LaTe2 (P4/nmm): theory against experiment

Lattice constant a: calculated: r2SCAN+D3(BJ) 4.546 Å | measured: 4.53 Å (Fe2As structure); 4.507 Å (Cu2Sb type); 4.556 Å (diffraction)
Density: calculated: r2SCAN+D3(BJ) 6.875 g/cm³; r²SCAN 6.74 g/cm³; r2SCAN+rVV10 6.86 g/cm³; GGA-PBE 6.76 g/cm³ | measured: 6.82 g/cm³ (Fe2As structure)
Lattice constant c: calculated: r2SCAN+D3(BJ) 9.211 Å | measured: 9.176 Å (diffraction); 9.128 Å (Cu2Sb type)
Volume: calculated: r²SCAN 32.34 Å³/atom; r2SCAN+rVV10 31.82 Å³/atom; PBE+D3(BJ) 30.86 Å³/atom; GGA-PBE 32.26 Å³/atom; r2SCAN+D3(BJ) 31.73 Å³/atom | measured: 31.74 Å³/atom (diffraction)